First-principles data

Calculations on scheelite-type PWO with BEEF-vdW yield a cell volume per atom of 16.0 Å³ per atom. In experiments on it, the volume is 14.89 Å³/atom (diffraction).

Calculations on ilmenite NaBiO3 [R-3] with HSE06+D3 yield a theoretical band gap of 2.92 eV. As measured, it has a band gap of 2.53 eV.

Calculations on nickel orthoborate [Pnnm] with B3LYP yield a high-frequency dielectric constant ε∞ of 3.72.

With revTPSS, we obtain for CaZn2 [Imma] a K0 of 51 GPa.

Calculations on NbSbO4 [Pna2_1] with revPBE yield a cell volume per atom of 14.8 Å³ per atom. Measurements on it find a volume of 13.47 Å³/atom (diffraction).

Calculations on scheelite-type barium tungstate with PBE0 yield a maximum phonon frequency at Γ with the non-analytical term correction of 959 cm-1.

With RPBE, we obtain for beryllonite (sodium beryllium phosphate) [P2_1/c] a formation energy of -2.31 eV/atom.

With r2SCAN with independent particles and G0W0's gap, we obtain for rock-salt silver(I) bromide (at the r²SCAN equilibrium geometry) a high-frequency dielectric constant ε∞ of 4.85. In the lab, it shows an electronic permittivity of 4.6.

Calculations on tin tetrafluoride [I4/mmm] with rev-vdW-DF2 yield a cell volume per atom of 13.5 Å³ per atom. Experiment gives SnF4 (I4/mmm) a volume of 13.01 Å³/atom (diffraction).

Calculations on ilmenite-type cobalt(II) titanate with BLYP yield an a-axis lattice constant of 5.119 Å and a length of lattice vector c of 14.180 Å. When it is measured, a = 5.044, c = 13.961 Å (ilmenite).

Calculations on Gd(NO3)(OH)2 [P2_1] (structure relaxed with r2SCAN+rVV10) with r2SCAN0 yield a theoretical band gap of 6.67 eV.

With rev-vdW-DF2, we obtain for A15 V3Ga [Pm-3n] a spin moment per V atom of 0.00 μ_B.